compound  space group  case  experiment  functional  remark  atomic volume [Å³/atom]
Ba3Sr3S2Se4  C2  -  -  HISS  -  32.3
CaSi$_{2}$Al$_{2}$  P4/nmm, no. 129  -  CaSi2Al2 (P-3m1): volume 21.11 Å³/atom (diffraction)  BEEF-vdW  -  20.1
ZnAl$_{2}$Te$_{4}$ (zinc aluminum telluride)  P-42m, no. 111  -  -  r²SCAN  -  30.8
Zr-Ni-Al compound ZrNi$_{6}$Al  P4/mmm, no. 123  -  -  HSE  -  11.8
Cu2Te2S  C2/m  -  -  HISS+SOC  -  22.9
CaPd$_{2}$As$_{2}$P$_{2}$  Immm, no. 71  -  -  GGA-PBEsol  -  20.4
PtO$_{2}$ (platinum oxide)  P6$_{3}$mc, no. 186  +2% biaxial strain in the (0001) plane  -  r²SCAN+rVV10  -  11.8
MoTaV$_{2}$Ge$_{2}$ (molybdenum tantalum vanadium germanide)  P4mm, no. 99  -  -  SG4  -  14.6
ScInAl$_{2}$N$_{4}$ (scandium indium aluminum nitride)  Cm, no. 8  -  -  r²SCAN  -  10.2
Rb$_{4}$Au$_{4}$Se$_{2}$TeS  Imm2, no. 44  -  -  HISS  -  34.5
NaLiCuPS4  I-4  -  -  WC  doubtful: it relaxed to a cell whose proportions differ from the given one's by over 8%  19.3
Ti-Ir compound TiIr  P4/mmm, no. 123  -  volume 14.74 Å³/atom (diffraction)  HSE  -  14.8
Sn3Pb3S2Se4  C2  -0.5% biaxial strain in the (010) plane  -  GGA-PBEsol  -  26.2
Y4SbS3  Cmmm  -  -  GGA-PBEsol  -  22.4
CaInI3  Cmcm  -  -  r²SCAN  -  40.2
CaSi$_{2}$ (calcium silicide)  P4$_{3}$32, no. 212  -  CaSi2 (P-3m1): volume 22.25 Å³/atom (diffraction)  GGA-PBEsol  -  21.0
In$_{4}$N$_{3}$P  Pm, no. 6  -  -  PET-OMat-S (machine-learned potential)  -  18.4
BeInAlTeSe$_{3}$  P1, no. 1  at 6 GPa  -  r²SCAN+D3(BJ)-ATM  -  23.0
fluorite-type BaF$_{2}$  -  -  volume 19.86 Å³/atom (diffraction)  PET-MAD-S 1.6 (machine-learned potential)  -  19.8
VPdGeSi  Pmn2$_{1}$, no. 31  -  -  r²SCAN  -  14.7
Sc$_{6}$ZnGeN$_{8}$  P-42m, no. 111  -  -  PET-OMAD-S (machine-learned potential)  -  13.5
Ta-Nb-V compound Ta$_{2}$NbV$_{2}$  Amm2, no. 38  -  -  GGA-PBEsol  -  15.8
ScSnTe (scandium tin telluride)  P4/nmm, no. 129  -0.5% biaxial strain in the (001) plane  -  GGA-PBEsol  -  24.0
Hf-Fe compound HfFe$_{5}$  Cmmm, no. 65  -  -  GGA-PBEsol  -  12.3